With PBE+D3(BJ), we obtain for a 2D slab of TiSnS2Se2 (space group Pm) (N = 2 layers) a cleavage energy of 0.38 J/m2.
With DFT (PBEsol), we obtain for a sulfur atom occupying a bromine lattice site in Sr2BN2Br (space group R-3m) (on 1 of 4 sublattice sites) a net spin moment of the cell of 0.999 μB and a largest spin moment on one atom of 0.168 μB.
Experimentally, SnO (P4/nmm) has an ionisation energy of 4.65 eV (film, p-type, measured in air, photoelectron spectroscopy in air). Calculations on a 2D slab of SnO (tin monoxide) (space group Pmn2_1) (N = 3 layers) with PBE+D3(BJ) yield an ionization potential of 4.95 eV.
Experimentally, GeSe (Pnma) has a smallest direct gap of 1.52 eV (nanostructure, 4 layers, diffuse reflectance). Calculations on a sheet of alpha-GeSe (space group Pnma) (3 layers) with HSE06@PBE yield a calculated smallest direct gap of 1.437 eV.
With PET-OMat-S (machine-learned potential), we obtain for a niobium atom occupying a tantalum lattice site in TaTi3Si4 (space group Pmmm) (on 1 of 4 sublattice sites) a substitution energy of -0.23 eV.
Calculations on a neutral vacancy on the indium sublattice (site 1 of 2) in In2Ga3AlAs6 (space group Pm) (vs. pure elements, 24 atoms/cell) with DFT (PBEsol) (remark: doubtful) yield a formation energy of 2.97 eV.
Calculations on Mn3Co3AsSb2 (space group P-62m) with DFT-LDA yield a density of states within about 0.4 eV of the Fermi level of 0.881 states/eV per atom, a spin polarisation near the Fermi level of -52.38 % and a largest spin moment on one atom of 2.876 μB.
Calculations on a 2D slab of As2Te3 (arsenic telluride) with HSE06@PBE yield a calculated band gap of 1.26 eV.